DFT results

r²SCAN predicts that phosphorus at the aluminum position in AlAs (1 in 27) has a unit-cell edge length a of 5.684 Å, a ⟨dNN⟩ (dopant site, 4-fold coordination) of 2.525 Å and a lattice volume change on a per-atom basis of 0.325 %.
r²SCAN predicts that carbon at the zinc position in wurtzite ZnSe (1 in 18) has a unit-cell edge length a of 3.985 Å, a unit cell dimension c of 6.543 Å, a ⟨dNN⟩ (dopant site, 4-fold coordination) of 2.312 Å and a lattice volume change on a per-atom basis of -1.163 %.
r²SCAN gives ScSbTe in #62 a unit-cell edge length a of 7.617 Å, a unit cell dimension b of 4.099 Å, a unit cell dimension c of 9.851 Å, a mass per unit volume of 6.356 g/cm³, an avg. NN distance rNN of 2.988 Å and a minimum distance between any two atoms of 2.877 Å.
r²SCAN predicts that Pt2Sc in #70 has a unit-cell edge length a of 5.606 Å, a unit cell dimension b of 5.607 Å and a unit cell dimension c of 24.90 Å.
r²SCAN gives carbon at the silicon position in Sc4Si3 in #220 (1 in 12) a unit-cell edge length a of 8.122 Å, a ⟨dNN⟩ (dopant site, 8-fold coordination) of 2.673 Å and a lattice volume change on a per-atom basis of -2.418 %.
r²SCAN gives chalcopyrite CuBS2 a unit-cell edge length a of 4.987 Å and a unit cell dimension c of 9.043 Å. As measured, CuBS2 (I-42d) has a = 5.044, c = 8.947 Å (powder X-ray diffraction).
r²SCAN gives Si substituting for Ga in ScTaGa in P4/nmm (1 in 8) a unit-cell edge length a of 3.928 Å, a unit cell dimension c of 7.485 Å, a ⟨dNN⟩ (dopant site, 9-fold coordination) of 2.806 Å and a lattice volume change on a per-atom basis of -0.429 %.
r²SCAN predicts that Si substituting for C (site 2 of 4) in Hf5Ti2C7 in C2/m (1 in 21) has a unit-cell edge length a of 5.629 Å, a unit cell dimension b of 3.250 Å, a unit cell dimension c of 18.63 Å, a ⟨dNN⟩ (dopant site, 6-fold coordination) of 2.480 Å and a lattice volume change on a per-atom basis of 2.282 %.
r²SCAN predicts that bismuth at the tellurium position (site 1 of 3) in Cd7S3SeTe3 in #8 (1 in 9) has a unit-cell edge length a of 7.571 Å, a unit cell dimension b of 4.371 Å, a unit cell dimension c of 25.46 Å, a ⟨dNN⟩ (dopant site, 4-fold coordination) of 2.824 Å and a lattice volume change on a per-atom basis of 0.214 %.
PBEsol gives a (010)-oriented slab of Au5Sc (about 8 Å thick) a unit-cell edge length a of 5.812 Å, a unit cell dimension b of 9.202 Å, an avg. NN distance rNN of 2.827 Å and a thickness t measured between outermost atomic centres of 6.029 Å.
r²SCAN gives carbon at the phosphorus position in Co2YP2 in #164 (1 in 12) a unit-cell edge length a of 3.685 Å, a unit cell dimension c of 6.320 Å, a ⟨dNN⟩ (dopant site, 4-fold coordination) of 1.970 Å and a lattice volume change on a per-atom basis of -2.163 %.
r²SCAN predicts that Ge substituting for Ga (next to 1 P and 3 Sb) in Ga8P3As2Sb3 in P3m1 (1 in 24) has a unit-cell edge length a of 4.072 Å, a unit cell dimension c of 26.85 Å, a ⟨dNN⟩ (dopant site, 4-fold coordination) of 2.546 Å and a lattice volume change on a per-atom basis of 0.426 %.
PBEsol gives Sn substituting for Mg (site 1 of 2) in Mg3Sc4Se8 in C2/m (1 in 6) a unit-cell edge length a of 10.88 Å, a unit cell dimension b of 10.88 Å, a unit cell dimension c of 7.643 Å, a ⟨dNN⟩ (dopant site, 6-fold coordination) of 2.809 Å and a lattice volume change on a per-atom basis of 2.723 %.
r²SCAN predicts that lithium at the copper position in CuSc3 in #62 (1 in 8) has a unit-cell edge length a of 6.257 Å, a unit cell dimension b of 8.826 Å, a unit cell dimension c of 6.104 Å, a ⟨dNN⟩ (dopant site, 8-fold coordination) of 2.927 Å and a lattice volume change on a per-atom basis of 0.794 %.
r²SCAN gives L12-ordered Ni3Co a unit-cell edge length a of 3.484 Å, a mass per unit volume of 9.226 g/cm³, an avg. NN distance rNN of 2.464 Å and an average distance between Ni and its 12 nearest neighbours of 2.464 Å.
r²SCAN predicts that Nb substituting for Zr in HfZrTi2Si8 in Pmm2 (1 in 4) has a unit-cell edge length a of 3.591 Å, a unit cell dimension b of 3.612 Å, a unit cell dimension c of 14.05 Å, a ⟨dNN⟩ (dopant site, 10-fold coordination) of 2.750 Å and a lattice volume change on a per-atom basis of -0.797 %.
r²SCAN predicts that manganese at the platinum position (site 1 of 2) in AlPt2 in #62 (1 in 16) has a unit-cell edge length a of 5.406 Å, a unit cell dimension b of 4.089 Å, a unit cell dimension c of 7.932 Å, a ⟨dNN⟩ (dopant site, 13-fold coordination) of 2.799 Å and a lattice volume change on a per-atom basis of 0.167 %.
r²SCAN gives Al4Ga2As3Sb3 in #156 a unit-cell edge length a of 4.194 Å and a unit cell dimension c of 20.55 Å.
r2SCAN+rVV10 gives Ag2TcI6 in R-3 a unit-cell edge length a of 7.255 Å and a unit cell dimension c of 18.73 Å.
r²SCAN gives iron at the platinum position in orthorhombic PtSi in #62 (1 in 16) (remark: doubtful: the k-mesh, or the interpolation on it, may be too coarse) a unit-cell edge length a of 5.554 Å, a unit cell dimension b of 3.583 Å and a unit cell dimension c of 5.961 Å.
r²SCAN predicts that Ti3Ni2Au3 in P-62m has a unit-cell edge length a of 6.777 Å and a unit cell dimension c of 3.054 Å.
r²SCAN gives hafnium at the yttrium position in BiPt2Y2 in #127 (1 in 12) a unit-cell edge length a of 7.953 Å, a unit cell dimension c of 3.564 Å, a ⟨dNN⟩ (dopant site, 6-fold coordination) of 2.778 Å and a lattice volume change on a per-atom basis of -0.980 %.
r²SCAN gives copper at the cobalt position in ZnCoY2 in #225 (1 in 8) a unit-cell edge length a of 6.895 Å, a ⟨dNN⟩ (dopant site, 8-fold coordination) of 3.031 Å and a lattice volume change on a per-atom basis of 0.851 %.
r²SCAN predicts that Cd substituting for Ga (site 1 of 3) in In2Ga5Sb7 in I-4m2 (1 in 10) has a unit-cell edge length a of 4.418 Å, a unit cell dimension c of 44.35 Å, a ⟨dNN⟩ (dopant site, 4-fold coordination) of 2.785 Å and a lattice volume change on a per-atom basis of 1.064 %.